Computed values

FeC₄O₄ in Ibam, #72, using the RuC₄O₄ cell parameters by rMGGAC => calculated minimum direct band gap 2.053 eV
Na₂Pt in Fm3̄m, #225 by DFT-HSE06 => calculated minimum direct band gap 1.268 eV
GeSi2 in Imma, +1% uniaxial strain along [010], other dimensions held by r2SCAN0 => calculated minimum direct band gap 2.289 eV
ordered Hf₀.₅Zr₀.₅O₂ in Pmn2₁, #31 by GLLB-SC => calculated minimum direct band gap 5.736 eV
Mg2YBiO6 in R3 by DFT-HSE06 => calculated minimum direct band gap 3.509 eV
LiNbO3-type ZnSnO₃, uniaxial strain ε = +1.5% along [11̄00] by AK13 => calculated minimum direct band gap 2.192 eV [expt.: unstrained ZnSnO3 (R3c): band gap 3.4 eV]
MoO₃ in P6₃, #173 by B1WC => calculated minimum direct band gap 3.904 eV [expt.: MoO3 (orthorhombic alpha-MoO3, Pnma): smallest direct gap 3.2 eV (nanostructure, diffuse reflectance spectroscopy)]
ordered BeSn₀.₅Ge₀.₅As₂ in I4̄, #82, under biaxial strain of +2% in the (001) plane by RS-DDH => calculated minimum direct band gap 1.359 eV
Bi₂OS₂ in P4/nmm, #129, sheared by +6.75% between the [001] and [100] axes by GAM => calculated minimum direct band gap 1.029 eV [expt.: unstrained Bi2OS2 (tetragonal layered, CeOBiS2 type, P4/nmm): band gap 0.99 eV (powder, diffuse reflectance)]
CdZn3O4 in P-4m2 by HLE17 => calculated minimum direct band gap 1.715 eV [expt.: CdZn3O4 (alloy, P63mc): band gap 2.46 eV (film, near-band-edge luminescence)]
K₅AuI₄ in C2/m, #12 by DFT (LDA) => calculated minimum direct band gap 3.361 eV
Cs₂PtF₄Cl₂ in I4/mmm, #139 by DFT-PBEsol => calculated minimum direct band gap 2.019 eV
InAlBP₃ in Cm, #8, uniaxial strain ε = +2.4% along [010] by DFT-HSE06 => calculated minimum direct band gap 1.466 eV
ZrPdSn in F4̄3m, #216, under biaxial strain of +2% in the (111) plane by SCAN0 => calculated minimum direct band gap 2.276 eV, E(ε) − E(0) 13.73 meV per atom, half-trace of the in-plane stress tensor (compression negative) 5.146 GPa
ordered MoS₀.₅SeTe₀.₅ in R3m, #160, +2.4% biaxial (0001) strain at constant perpendicular cell length by HSE06+D3(BJ) => calculated minimum direct band gap 0.733 eV
Ga₂AlP₂As in I4̄m2, #119, under an applied pressure of 1 GPa by DFT-HSE06 => calculated minimum direct band gap 2.300 eV